First-principles data

Cu2AgI4 (P-42m), -1% (110) biaxial strain by optB86b-vdW => calculated band gap 0.0 eV
GaScO3 (P63/mmc) by GW (G0W0@PBEsol) => calculated band gap 3.6 eV
Nb5TaC3Te6 (Cm), lattice fixed to that of TaNb5C3Se6 by rVV10 => calculated band gap 0.0 eV
KGaSiS4 (I-4) by hybrid DFT (HSE06) => calculated band gap 4.4 eV
CBrN (Pmmn), -0.8% (010) biaxial strain by DD-r2SCANH => calculated band gap 8.6 eV
RhZrHf4 (P4/mmm), [001] axis strained by +1%, remaining dimensions unchanged by DFT-LDA => calculated band gap 0.0 eV
ordered Cd0.25Hg0.5Zn0.25Te (I-4) by hybrid DFT (HSE06) => calculated band gap 0.8 eV
ordered Cd0.25Hg0.25Zn0.5Te (Amm2), Cm configuration, 46% heteroatomic pairs by CAM-B3LYP => calculated band gap 3.6 eV
MgAu3Mn (P21/m), lattice fixed to that of MnAu3Al by hybrid DFT (HSE06) => calculated band gap 0.0 eV
γ''-Ni3Nb, uniaxially strained by -2% along [001] by mTASK => calculated band gap 0.0 eV
SnS2 (P21/c) by B1WC => calculated band gap 3.0 eV [observed: SnS2 (P-3m1): band gap = 2.1 eV (n-type)]
Al4Ru2PtCo (P4mm) by PBEsol+DMFT => calculated band gap 0.0 eV
ordered SbGaS0.5Se2.5 (P-3m1), uniaxially strained by -0.5% along [11-20] by HSE06+D3(BJ) => calculated band gap 0.0 eV
LiNi5P (P4/mmm), [110] axis strained by +4.5%, remaining dimensions unchanged by hybrid DFT (HSE06) (remark: doubtful: the cell isn't fully relaxed) => calculated band gap 0.0 eV
Ca2CN2H2 (P-3m1), lattice fixed to that of Sr2CN2H2 by hybrid DFT (HSE06) => calculated band gap 4.1 eV
SrSi4O9 (C2) by HISS => calculated band gap 7.6 eV
InAl2C (P63/mmc), at 2 GPa by DFT (PBEsol) => calculated band gap 0.0 eV
InGe2Te3 (Immm) by hybrid DFT (HSE06) => calculated band gap 0.0 eV
AuSn (Pm-3m) by hybrid DFT (HSE06) => calculated band gap 0.0 eV [observed: AuSn (B8_1, P63/mmc): band gap = 0 eV (a metal, no gap)]
KHF2 (R-3m) by LC-ωPBE => calculated band gap 14.2 eV
Sn7BaP10 (P1) by rev-vdW-DF2 => calculated band gap 0.9 eV
L12 Ga3Lu, lattice fixed to that of UGa3 by DFT (r2SCAN) => calculated band gap 0.0 eV [observed: unstrained Ga3Lu (Pm-3m): band gap = 0 eV (a metal, no gap)]
tetragonal Zn3P2, pressure: 5 GPa by DFT (PBEsol) => calculated band gap 0.3 eV [observed: Zn3P2 (tetragonal, P42/nmc) at ambient pressure: band gap = 1.5 eV (direct)]
AgCdSeF (P4/nmm) by hybrid DFT (HSE06) => calculated band gap 0.0 eV